Calculated properties

r²SCAN gives silver(III) oxide (Fdd2) a bulk modulus B_0 of 96 GPa.

LDA+SOC predicts that Ba2Ni3S5 (Cmmm) has a magnetization M of 0.05 μB per atom.

BEEF-vdW predicts that strontium zinc oxide (P3121) (remark: without LO-TO splitting) has a highest phonon wavenumber at q = 0 (without LO–TO splitting) of 587 cm^-1.

optB88-vdW predicts that PdSnBi2 (Cmmm) (same cell size and shape as PdSnSb2) has an electronic DOS in a window of about ±0.2 eV centered on the Fermi energy of 0.562 states/eV per atom.

r²SCAN predicts that RbCrSe2 (R3m) has a ΔH_f of -0.97 eV atom⁻¹.

r2SCAN+SOC predicts that ZrV2S3Se3 (P3m1) has a calculated band gap of 0.00 eV.

LAK gives Ti2Ni5Pd (C222) a calculated band gap of 0.00 eV.

rVV10 gives Mg3Ge2ZnO6 (Pm) a calculated smallest direct gap of 2.349 eV.

LDA gives TiPtNiZn (I-4m2) a Fermi-surface average of v_F of 1.547 10⁵ m/s.

r2SCAN+rVV10 gives VMo3 (Fm-3m) an electronic DOS in a window of about ±0.2 eV centered on the Fermi energy of 0.510 states/eV per atom and a Fermi-surface average of v_F of 6.658 10⁵ m/s.

optB88-vdW predicts that Ca2Rh3Pd (R-3m) has an electronic DOS in a window of about ±0.2 eV centered on the Fermi energy of 0.879 states/eV per atom.

WC gives Ag2SnGeCl6 (R3) a ΔH_f of -0.89 eV atom⁻¹.

In experiments on SrAl2O4 (P21), the volume is 13.71 Å³/atom (diffraction). r²SCAN gives strontium aluminate (Pnma) a cell volume per atom of 10.2 Å³ per atom.

PET-OMAD-S (machine-learned potential) predicts that stannite Cu2HgGeTe4 (I-42m) has a lowest zone-center optical phonon frequency (negative if imaginary) of 31.79 cm^-1.

PBEsol predicts that KClF2 (R-3m) has a m_e* of 1.27 m0.

LDA gives Ba2GaNbO6 (Fm-3m) a cell volume per atom of 12.7 Å³ per atom.

Experimentally, unstrained V3Ge (Pm-3n) has a volume of 13.48 Å³/atom (diffraction). PET-OMAD-S (machine-learned potential) predicts that A15 V3Ge (Pm-3n) (-1.5% uniaxial strain along [001]) has a cell volume per atom of 12.9 Å³ per atom.

HSE06 gives PbSnZn2Te4 (C2/m) a calculated band gap of 0.00 eV.

r²SCAN gives AgCd2GaSe4 (I-4) a cell volume per atom of 26.8 Å³ per atom.

HSE06 gives CaC2N2SeS (P-1) a ΔH_f of -0.36 eV atom⁻¹.

r²SCAN gives In4AsBi3 (Pmm2) a highest Gamma-point phonon wavenumber of the calculated cell of 193.8 cm^-1.

PBEsol predicts that ZrTi3Ag2Cu2 (I4mm) has a ΔH_f of -0.09 eV atom⁻¹.

r²SCAN predicts that CrWPt10 (I4/mmm) has a ΔH_f of -0.15 eV atom⁻¹.

SCAN predicts that Ca2AuAl7 (P-4m2) has a cell volume per atom of 20.2 Å³ per atom.